First-principles data

We ran DFT (PBEsol) on In1 Zr3 in Pm-3n, No. 223 and found that its volume is 21.6 Å3/atom. In experiments on In1 Zr3 (Pm-3m), the volume is 22.18 Å³/atom (diffraction). We ran DFT (PBEsol) on Ni1 Rh1 Y2 in Pmmn, No. 59 (m/n superlattice, m = 2, n = 2) and found that its volume is 21.0 Å3/atom. We ran hybrid DFT (HSE06) on AgScS2 in I-42d and found that its volume is 24.5 Å3/atom. When Hf4 Ru1 W1 in P4/mmm, No. 123 is calculated with DFT (PBEsol), the volume is 18.5 Å3/atom. We ran DFT (r2SCAN) on CsKCeI5Br in Cm (1 + 1 superlattice) and found that its volume is 46.2 Å3/atom. We ran hybrid DFT (HSE06) on MgHgCd2Se4 in P2221 (2 + 2 superlattice) and found that its volume is 28.4 Å3/atom. When CaCdO2 in P4/nmm (2 + 2 superlattice) is calculated with SevenNet-0 (machine-learned potential), the volume is 13.9 Å3/atom. We ran DFT (LDA) on B2 TaW and found that its volume is 16.1 Å3/atom. When 4H-ZnS is calculated with DFT (r2SCAN), the volume is 19.6 Å3/atom. In the lab, it shows a volume of 19.81 Å³/atom (4-layer polytype, diffraction). When Cr5 Sn1 in Cmmm, No. 65 is calculated with PET-OMat-S (machine-learned potential), the volume is 13.0 Å3/atom. When TiNbC in P3m1 (1 + 1 superlattice) is calculated with MACE-MPA-0 (machine-learned potential), the volume is 13.6 Å3/atom. When Co4 Cu3 Ni3 Pt2 in Pmm2, No. 25 (m/n superlattice, m = 1, n = 1) is calculated with DFT (PBEsol), the volume is 11.6 Å3/atom. When Ti2TaNbC3 in P21/m (2 + 2 superlattice) is calculated with PET-OMAD-S (machine-learned potential), the volume is 11.8 Å3/atom. We ran r2SCAN+rVV10 on YNi2B2C in I4/mmm and found that its volume is 10.7 Å3/atom. We ran vdW-DF2 on MgYCuAs2 in P3m1 and found that its volume is 22.4 Å3/atom. We ran DFT (PBEsol) on Cd1 Hg1 O1 Te1 in P-4, No. 81 (m/n superlattice, m = 2, n = 2) and found that its volume is 23.9 Å3/atom. We ran DFT (PBEsol) on Co1 Rh2 W1 in Ama2, No. 40 and found that its volume is 13.1 Å3/atom. When C1 Hf2 in Fd-3m, No. 227 is calculated with DFT (PBEsol), the volume is 16.1 Å3/atom. We ran PET-OMat-S (machine-learned potential) on Au1 Ir3 Ni1 in P2/m, No. 10 (m/n superlattice, m = 1, n = 1) and found that its volume is 14.5 Å3/atom. We ran DFT (r2SCAN) on O4 Ru1 W1 in Cmmm, No. 65 (m/n superlattice, m = 1, n = 1) and found that its volume is 10.9 Å3/atom. When Cd5 Y1 in Cmmm, No. 65 is calculated with PET-OMat-S (machine-learned potential), the volume is 23.7 Å3/atom. When Ba2 Hg1 Sn1 in P4/mmm, No. 123 is calculated with DFT (r2SCAN), the volume is 37.6 Å3/atom. We ran DFT (r2SCAN) on Y2CdZn in Pmma and found that its volume is 24.4 Å3/atom. When Co1 Hf1 Ni1 Si3 in R3m, No. 160 is calculated with DFT (PBEsol), the volume is 14.3 Å3/atom. When YGe2 in P6/mmm is calculated with HSE12s, the volume is 21.5 Å3/atom. When Co4 Cu1 Mn1 Sn2 in P4/mmm, No. 123 (m/n superlattice, m = 2, n = 2) is calculated with DFT (PBEsol), the volume is 12.7 Å3/atom. We ran DFT (r2SCAN) on As2 Cd1 Hg1 P2 in C222, No. 21 (m/n superlattice, m = 2, n = 2) and found that its volume is 24.1 Å3/atom. We ran DFT (r2SCAN) on B3 C3 W4 in Amm2, No. 38 (m/n superlattice, m = 1, n = 1) (remark: doubtful: the cells may differ in a second way, such as a distortion that only some of them made, so their differences needn't come from the stated change) and found that its volume is 11.3 Å3/atom. We ran DFT (PBEsol) on ordered InSb0.5As0.5 in P4/nmm, No. 129 (m/n superlattice, m = 2, n = 2) and found that its volume is 25.1 Å3/atom. We ran SOGGA on Na2 S1 Se1 Sr1 in P3m1, No. 156 (m/n superlattice, m = 1, n = 1) and found that its volume is 25.5 Å3/atom. When TiNbCu4Al2 in P4/mmm (2 + 2 superlattice) is calculated with DFT (r2SCAN), the volume is 13.7 Å3/atom. We ran DFT (r2SCAN) on B2 Mo0.5W0.5 (m/n superlattice, m = 1, n = 1) and found that its volume is 15.8 Å3/atom.